{"compound": "Pb2Ge3", "space_group": "C2/m", "method": "optB86b-vdW", "theoretical band gap [eV]": 0.00}
{"compound": "AgCuZn4", "space_group": "P4/mmm", "method": "LDA (VWN)", "theoretical band gap [eV]": 0.00}
{"compound": "SnCdTe2", "space_group": "P3m1", "system": "+1.5% biaxial strain in the (0001) plane", "method": "HSEsol", "theoretical band gap [eV]": 0.34}
{"compound": "SrAsH", "space_group": "P2_1/m", "system": "+1.6% (010) biaxial strain, out-of-plane dimension fixed", "method": "hybrid DFT (HSE06)", "theoretical band gap [eV]": 1.28}
{"compound": "Ga2Te5", "space_group": "Cmc21", "method": "HSE06+D3(BJ)", "theoretical band gap [eV]": 1.26, "measured": "Ga2Te5 (I4/m): smallest direct gap 1.36 eV (film, optical absorption corrected for scattering)"}
{"compound": "TaNi", "space_group": "P4/nmm", "system": "+1.5% biaxial strain parallel to (001)", "method": "DFT-PBEsol", "theoretical band gap [eV]": 0.00}
{"compound": "ordered HgS0.5Se0.25Te0.25", "space_group": "Cm", "method": "DFT (LDA)", "theoretical band gap [eV]": 0.00}
{"compound": "Cu2GeS2Se", "space_group": "Imm2", "method": "DFT (r2SCAN)", "theoretical band gap [eV]": 0.00}
{"compound": "BaMgSiSn2", "space_group": "I-4m2", "method": "hybrid DFT (HSE06)", "theoretical band gap [eV]": 0.00}
{"compound": "K2LiScI6", "space_group": "I4/m", "method": "r2SCAN50", "theoretical band gap [eV]": 6.25}
{"compound": "B2AsSb", "space_group": "R3m", "system": "+0.8% biaxial strain parallel to (0001)", "method": "GLLB-SC", "theoretical band gap [eV]": 1.11}
{"compound": "strontium zinc oxysulfide (SrZnOS)", "space_group": "P6_3mc", "system": "constrained to the BaZnOS lattice", "method": "DSH", "theoretical band gap [eV]": 4.07}
{"compound": "ordered Mg0.75Hg0.25Te", "space_group": "P-43m", "system": "2 GPa", "method": "hybrid DFT (HSE06)", "theoretical band gap [eV]": 2.07}
{"compound": "ordered PdAl0.75In1.25", "space_group": "P-43m", "method": "HSE03", "theoretical band gap [eV]": 0.00}
{"compound": "C38-type manganese aluminum germanide", "method": "r2SCAN+rVV10", "theoretical band gap [eV]": 0.00, "measured": "band gap 0 eV (metallic, no gap)"}
{"compound": "Li2RbPS4", "space_group": "I-42m", "method": "vdW-DF-C09", "theoretical band gap [eV]": 2.25}
{"compound": "Gd3ScO", "space_group": "Pm-3m", "system": "1.5 GPa", "method": "HISS", "remark": "not the ground state", "theoretical band gap [eV]": 0.00}
{"compound": "ordered Ge0.5Si0.5C", "space_group": "P-6m2", "system": "1.5 GPa", "method": "HSE06+D3(BJ)", "theoretical band gap [eV]": 2.14}
{"compound": "copper disulfide (CuS2)", "space_group": "Pnnm", "method": "WC", "theoretical band gap [eV]": 0.00, "measured": "CuS2 (pyrite, Pa-3): band gap 0 eV (a metal, no gap)"}
{"compound": "NiCo2Si3", "space_group": "P4/mmm", "method": "DFT (LDA)", "theoretical band gap [eV]": 0.00}
{"compound": "Mg6Se4TeS", "space_group": "Cm", "method": "hybrid DFT (HSE06)", "theoretical band gap [eV]": 2.78}
{"compound": "Zr2Fe2Al", "space_group": "C2/m", "method": "OFR2", "theoretical band gap [eV]": 0.00}
{"compound": "ordered Ge0.125Si0.875", "space_group": "P3m1", "system": "-1% biaxial strain parallel to (10-10)", "method": "hybrid DFT (HSE06)", "theoretical band gap [eV]": 0.80}
{"compound": "Y6TeO12", "space_group": "R-3", "method": "mBEEF", "theoretical band gap [eV]": 3.42}
{"compound": "rock-salt gallium(III) nitride", "method": "hybrid DFT (HSE06)", "theoretical band gap [eV]": 1.88, "measured": "GaN (adamantine): band gap 3.4 eV (300 K)"}
{"compound": "MoTaW4", "space_group": "Cmmm", "method": "hybrid DFT (HSE06)", "theoretical band gap [eV]": 0.00}
{"compound": "alpha-titanium", "system": "uniaxial [11-20] strain of +1%, laterally clamped", "method": "r2SCAN+rVV10", "theoretical band gap [eV]": 0.00, "measured": "unstrained Ti (P63/mmc): band gap 0 eV (a metal, no gap)"}
{"compound": "magnesium metastannate (MgSnO3)", "space_group": "Imma", "method": "DFT-PBEsol", "theoretical band gap [eV]": 1.37, "measured": "MgSnO3 (phase not stated): optical gap 3.38 eV (film, direct allowed, spray-deposited from 1:1 Mg:Sn solution, annealed at 500 C, Tauc plot)"}
{"compound": "Rb2PbZnF6", "space_group": "Fm-3m", "method": "hybrid DFT (HSE06)", "theoretical band gap [eV]": 5.49}
{"compound": "ordered Sc0.5In0.5N", "space_group": "R-3m", "system": "6 GPa", "method": "hybrid DFT (HSE06)", "theoretical band gap [eV]": 3.08}
{"compound": "Ba3P6N8O6", "space_group": "P-3", "method": "SCAN", "theoretical band gap [eV]": 5.09}
{"compound": "MoAu", "space_group": "Cmme", "system": "constrained to the NbAu lattice", "method": "BLYP", "theoretical band gap [eV]": 0.00}